Calculated properties

Compound  Symmetry  System  Theory  Remark  Result  experimental value
AlGa₅P₃Sb₃  P3m1  V_Ga× center (site 4 of 5), 36-atom cell, from the pure elements  PBE+D3  doubtful: it includes the strain energy of another functional's geometry  formation energy E_f 3.45 eV  -
intermetallic BaAl₄  I4/mmm  -  GGA-PBEsol  -  a 4.517 Å; lattice parameter c 11.28 Å; density ρ 3.538 g/cm^3; avg. NN distance rNN 2.841 Å; closest atom–atom distance 2.668 Å  a = 4.566, c = 11.278 Å (body-centred tetragonal BaAl4 type), density 3.54 g/cm³ (X-ray density)
orpiment (As₂S₃)  -  2D form, 2 layers  HSE06@PBE  -  IP 6.44 eV  -
MoWS₂Te₂  Pm  2D form, 2 layers  optB86b-vdW  doubtful  work function φ 4.28 eV  -
CsCl-type FeCo  -  (110)-oriented surface, 5.9 Å film  GGA-PBEsol  -  E_surf 2.69 J/m^2  -
Ti4CoAlN2  P-6m2  (11-20) surface, 4.4 Å film  GGA-PBEsol  -  work function φ 3.71 eV  -
Bi2O2Se  I4/mmm  -  GGA-PBEsol  -  theoretical band gap Eg 0.44 eV  -
SnSe2  -  sheet  revTPSS  -  electron affinity (EA) 5.31 eV  -
YIn2GaN4  Cm  (010) surface, 5.4 Å film  r2SCAN+D3(BJ)  -  electron affinity (EA) 3.76 eV  -
stishovite (SiO2)  P42/mnm  (100) surface, 8.5 Å film  optB88-vdW  -  E_surf 1.61 J/m^2  SiO2 (amorphous, fused silica): mean surface energy 0.3 J/m² (approximate, solid-vapour)
niobium telluride (NbTe₄)  P4/mcc  (110)-oriented surface, 14.0 Å film  GGA-PBEsol  doubtful: it includes the strain energy of another functional's geometry  E_surf 0.30 J/m^2  -
vanadium boride (VB)  -  (110)-oriented film, about 8 Å thick, with Ta for the outermost V  WC  -  density of states N(E) averaged over approximately EF ± 0.2 eV 0.608 states/eV per atom  -
Al2PAs  P3m1  (11-20) surface, 3.9 Å film  GGA-PBE  -  theoretical band gap Eg 2.10 eV  -
BiSb3Se2Te4  Cm  sheet, 1 layer  PBE+D3(BJ)  -  avg. NN distance rNN 2.981 Å; height difference Δz between the highest and lowest atoms 7.152 Å; a 4.190 Å; lattice constant b 7.264 Å  -
MoTaCN  R3m  B_C center, 1 in 7  GGA-PBEsol  -  energy of substitution -0.18 eV  -
intermetallic BaZn₂Ga₂  P4/nmm  (100)-oriented surface, 4.5 Å film  GGA-PBE  -  avg. NN distance rNN 2.735 Å; distance between the top and bottom atomic planes of the slab 2.821 Å; closest atom–atom distance 2.553 Å  -